Calculated properties

| Formula | Symmetry | measured | Functional | Volume [Å³ per atom] |
|---|---|---|---|---|
| Y2PtSi2 | C2/m | - | DFT (r2SCAN) | 20.0 |
| TiV2N | P4/nmm | - | DFT (r2SCAN) | 11.7 |
| Cu7Mn11O24 | P1 | - | r2SCAN+U | 10.4 |
| Ge2Te3 | P-31m | - | rev-vdW-DF2 | 32.3 |
| antifluorite rubidium oxide | Fm-3m | volume 25.52 Å³/atom (diffraction) | DFT (r2SCAN) | 25.6 |
| Th2S3-type Ti2O3 | Pnma | Ti2O3 (R-3c): volume 10.44 Å³/atom (diffraction) | DFT (r2SCAN) | 9.0 |
| Sr4CoNbO8 | Cmmm | - | DFT (r2SCAN) | 13.4 |
| KNaSe3 | Cmc21 | - | DFT (r2SCAN) | 29.4 |
| LiVSi2O6 | C2/c | volume 10.33 Å³/atom (293 K, diffraction) | r2SCAN+U+rVV10 | 10.3 |
| CuNi3O4 | Cmmm | - | r2SCAN+U | 9.3 |
| Ni4TiGeO8 | F-43m | - | hybrid DFT (HSE06) | 10.1 |
| Sc3Ni8Ag | R3m | - | DFT (r2SCAN) | 13.2 |